First-principles data

## ordered Sn0.5Si0.5Ge2Pb [Amm2], -0.75% biaxial strain in the (010) plane
DFT (PBE) results
theoretical energy band gap: 0.00 eV

## PtCoPd [P3m1]
EAM (force field) results
V/N: 13.6 Å3/atom

## orthorhombic lanthanum orthochromite, spins alternating (010) planes
DFT (PBE) results
magnetization M: 0.00 Bohr magnetons per atom

## LiCr3Fe3P4 [P-6m2]
DFT (PBE) results
formation energy per atom: -0.55 eV atom⁻¹

## CuIn2Al3O8 [Cm], +0.8% biaxial strain in the (001) plane
MACE-MPA-0 (machine-learned potential) results
V/N: 11.5 Å3/atom

## Mo3VS5Se3 [P3m1]
PBE+D3(BJ) results
theoretical energy band gap: 0.00 eV

## Sn3HfO8 [P2]
DFT (PBEsol) results
average of the 6 shortest interatomic distances from the Hf site: 2.081 Å

## NbWMo2 [Cmm2], +3% uniaxial strain along [100], other dimensions held
DFT (PBE) results
electronic DOS in a window of about ±0.2 eV centered on the Fermi energy: 0.510 states/eV per atom
average Fermi velocity: 6.609 10⁵ m/s
energy relative to the unstrained structure: 18.97 meV/atom
axial stress under uniaxial loading (tensile positive): 11.71 GPa

## ordered MoS0.5SeTe0.5 [P3m1], +2.25% shear strain between [11-20] and [0001]
PBE+D3(BJ) results
theoretical direct band gap: 0.834 eV

## ScIn3O6 [R3], -1% uniaxial strain along [0001]
MACE-MPA-0 (machine-learned potential) results
energy relative to the unstrained structure: 0.638 meV/atom
axial stress under uniaxial loading (tensile positive): -1.577 GPa

## 24R-SiC [R3m], -1.5% biaxial strain in the (0001) plane
MACE-MPA-0 (machine-learned potential) results
V/N: 10.3 Å3/atom
lab value: unstrained SiC (24-layer polytype, R3m): volume = 10.37 Å³/atom (diffraction)

## ordered InTe0.5Se0.5, sheet
SevenNet-l3i5 (machine-learned potential) results
remark: without LO-TO splitting
highest optical phonon frequency at Γ: 194 cm⁻¹

## ordered Hf0.5Zr0.5 [P-6m2], +1.5% biaxial strain in the (0001) plane
PET-OMat-S (machine-learned potential) results
softest optical mode frequency at q = 0 (negative if unstable): 78.53 cm⁻¹

## GeSi2C3 [P3m1], on the lattice of SnSi2C3
DFT (PBEsol) results
theoretical direct band gap: 2.942 eV

## Pt5PdGe2Si [Amm2], at 3 GPa
PET-OMAD-S (machine-learned potential) results
V/N: 14.6 Å3/atom

## ordered CdSe0.5S0.5 [P-4m2]
DFT (PBE) results
conduction-band effective mass: 0.09 mₑ

## 1T-vanadium(IV) telluride
r2SCAN+rVV10 results
electronic DOS in a window of about ±0.2 eV centered on the Fermi energy: 0.645 states/eV per atom
average Fermi velocity: 2.652 10⁵ m/s
spin polarisation in the vicinity of the Fermi level: 72.32 %
maximum site-projected spin moment: 1.509 Bohr magnetons

## KLuS2 [R-3m]
DFT (PBEsol) results
formation energy per atom: -1.88 eV atom⁻¹

## ordered In0.25Al0.75N [Cm]
DFT (PBEsol) results
remark: without LO-TO splitting
highest optical phonon frequency at Γ: 728 cm⁻¹

## Cd4FeGaO7 [P63/mmc]
PBE+U results
magnetization M: 0.38 Bohr magnetons per atom

## MoSe2 (molybdenum(IV) selenide), sheet
HSE06@PBE results
IP: 5.39 eV

## LaRu3Si2 [P6/mmm], +3% biaxial strain in the (0001) plane
PET-MAD-S 1.6 (machine-learned potential) results
energy relative to the unstrained structure: 1.094 meV/atom
mean biaxial stress (tension positive): -1.581 GPa

## ordered Ba0.5Ca0.5NbO3 [P4/mmm]
DFT (PBEsol) results
V/N: 13.1 Å3/atom

## In3SbSe3Te3 [Pm], on the lattice of Bi3SbSe3Te3
DFT-LDA results
electronic DOS in a window of about ±0.2 eV centered on the Fermi energy: 0.209 states/eV per atom

## Pb3Zr2TiO9 [Pm], -1.6% biaxial strain in the (010) plane
r2SCAN meta-GGA results
cell parameter a: 4.175 Å
lattice constant b: 4.122 Å
lattice parameter c: 12.03 Å
mass per unit volume: 7.992 g/cc
average nearest-neighbor distance: 2.053 Å
minimum first-shell distance around Zr: 1.987 Å

## InGa2As3 [P3m1], +1.6% biaxial strain in the (10-10) plane, other dimensions held
PET-MAD-S 1.6+D3(BJ) (machine-learned potential) results
remark: without LO-TO splitting
highest optical phonon frequency at Γ: 247 cm⁻¹

## NbBr4 (niobium(IV) bromide) [C2/m], +1.5% biaxial strain in the (100) plane
DFT-LDA results
V/N: 26.4 Å3/atom
lab value: unstrained NbBr4 (C2/m): volume = 28.93 Å³/atom (298 K, diffraction)

## CsRe2P2 [I4/mmm]
r2SCAN meta-GGA results
V/N: 22.6 Å3/atom

## ZnSiN2 (zinc silicon nitride) [R3m]
DFT-LDA results
bulk modulus B0: 199 GPa

## Sr2MgMoO6 [I4/m], +2.4% uniaxial strain along [100]
DFT (PBEsol) results
V/N: 12.3 Å3/atom
lab value: unstrained Sr2MgMoO6 (P-1): volume = 12.27 Å³/atom (diffraction)

## WSSe, sheet
DFT (PBE) results
remark: doubtful
E_vac − E_CBM: 3.32 eV

## Cu3NbSe2S2 [Cmm2]
GW (G0W0@PBE) results
theoretical energy band gap: 2.35 eV